Computed values

## triclinic ordered Sc0.8Al0.1In0.1N (P-1, #2)
GGA-PBE results
volume: 11.4 Å³ per atom

## hexagonal MoW2N3 (P-6m2, #187)
GGA-PBE results
volume: 10.3 Å³ per atom

## monoclinic Ti3CN2 (C2/m, #12), under biaxial strain of -2% in the (001) plane
GFN1-xTB (tight binding) results
volume: 9.2 Å³ per atom

## monoclinic ordered MgGe0.5Sn0.5N2 (Pc, #7), under biaxial strain of +1% in the (001) plane
PBE+D3(BJ) results
volume: 13.1 Å³ per atom

## tetragonal ordered Ba0.5Sr0.5HfO3 (I-42m, #121)
MACE-MPA-0 (machine-learned potential) results
volume: 14.4 Å³ per atom

## orthorhombic CuMgP (Pnma, #62), under biaxial strain of +2% in the (100) plane
SevenNet-l3i5 (machine-learned potential) results
volume: 15.2 Å³ per atom

## zinc blende CdTe (F-43m, #216), +3.6% [001] uniaxial strain
rSCAN results
volume: 35.6 Å³ per atom
lab value: unstrained CdTe (F-43m): volume 34.01 Å³/atom (diffraction)

## monoclinic ordered W0.6Mo0.4 (C2/m, #12), under biaxial strain of -0.8% in the (001) plane
GGA-PBEsol results
volume: 15.4 Å³ per atom